Simulation summary

| Compound | Space group | System | Theory | Result | expt. |
|---|---|---|---|---|---|
| InGa2P3 | I-4m2 | - | GFN1-xTB (tight binding) | V/N 23.4 Å³ per atom | - |
| MgCuO2 (magnesium copper oxide) | P-4m2 | - | HSEsol | largest single-site spin moment (m_max) 0.705 μ_B | - |
| lithium zinc nitride | F-43m | under an applied pressure of 15 GPa | DFT-LDA | V/N 8.4 Å³ per atom | LiZnN (F-43m) at ambient pressure: volume = 9.67 Å³/atom (diffraction) |
| c-boron nitride | - | under an applied pressure of 6 GPa | DFT (PBEsol) | hole effective mass m_h* harmonically averaged over directions 0.517 m_0; VRH shear modulus G 398.7 GPa; Young's modulus (Voigt–Reuss–Hill average) 901.9 GPa; C11 819.7 GPa; C12 201.2 GPa | BN (cubic (c-BN), F-43m) at ambient pressure: C11 = 820 GPa, C12 = 190 GPa; BN (cubic, F-43m) at ambient pressure: Young's modulus = 850 GPa (polycrystal, bulk, 100 nm indent depth, nanoindentation); BN (zincblende, F-43m) at ambient pressure: shear modulus = 410 GPa (ceramic, resonance ultrasound spectroscopy with micromechanics correction) |
| fluorite-type PtAl2 | Fm-3m | on the lattice of PtGa2 | DFT (PBEsol) | total EPC strength λ 0.407; electron MFP at room temperature 13.28 nm | - |
| calcium monoselenide | P63/mmc | - | DFT-LDA | V/N 29.8 Å³ per atom | - |
| beta-cobalt monoaluminide | - | (001) in-plane biaxial strain of -1.6% | EAM (force field) | V/N 13.6 Å³ per atom | - |
| antifluorite dimagnesium silicide | - | - | PET-OMAD-S (machine-learned potential) | V/N 21.1 Å³ per atom | volume = 21.22 Å³/atom (diffraction) |
| KTlO2 (potassium thallium oxide) | R-3m | - | DFT (PBEsol) | VRH shear modulus G 33.69 GPa; Young's modulus (Voigt–Reuss–Hill average) 89.00 GPa; C11 139.0 GPa; C12 78.66 GPa; C13 47.17 GPa | - |
| KSnAs (potassium tin arsenide) | P63mc | - | PET-MAD-S 1.6 (machine-learned potential) | V/N 31.4 Å³ per atom | volume = 31.21 Å³/atom (diffraction) |
| α-aluminum trihydride | - | - | GW (G0W0 from PBE) | calculated VBM–CBM gap 4.50 eV | optical gap = 3.72 eV (powder, UV-vis diffuse reflectance absorption edge) |
| ScAl2N3 | P3m1 | - | WC | calculated VBM–CBM gap 2.86 eV | - |